DFT results

Within HSEsol, TeO$_{2}$ (tellurium(IV) oxide) in Fdd2 is found to have a volume of 15 A^3/atom. In experiments on TeO2 (P41212), the volume is 14.70 Å³/atom (diffraction).
Within r2SCAN+rVV10, ordered CuSe$_{0.75}$S$_{0.25}$ in P6$_{3}$/mmc is found to have a volume of 19 A^3/atom.
Within DFT (r2SCAN), CaNi$_{3}$O$_{6}$ in Cmmm is found to have a volume of 10 A^3/atom.
BaCd2Sb2 in P-3m1 was studied in DFT (r2SCAN), where its volume equals 33 A^3/atom.
Within DFT (r2SCAN), BrCl$_{2}$RbZn in Pnma is found to have a volume of 30 A^3/atom.
BeAl9BO16 in R3m was studied in DFT (r2SCAN), where its volume equals 9 A^3/atom.
Within r2SCAN+rVV10, Tm3S4 in C2/m is found to have a volume of 23 A^3/atom.
Within hybrid DFT (HSE06), Ir$_{2}$Rh in Pnma is found to have a volume of 14 A^3/atom.
Within DFT (r2SCAN), Hf$_{2}$O$_{6}$SrYb in Pmn2$_{1}$ is found to have a volume of 13 A^3/atom.
MoNa$_{2}$O$_{6}$W in Fm$\bar{3}$m was studied in DFT (r2SCAN), where its volume equals 12 A^3/atom.
Li4Bi3 in P4/mmm was studied in vdW-DF3-opt2, where its volume equals 24 A^3/atom.
zinc-blende BP in F-43m was studied in DFT (r2SCAN), where its volume equals 12 A^3/atom. Experiment gives it a volume of 11.77 Å³/atom (diffraction).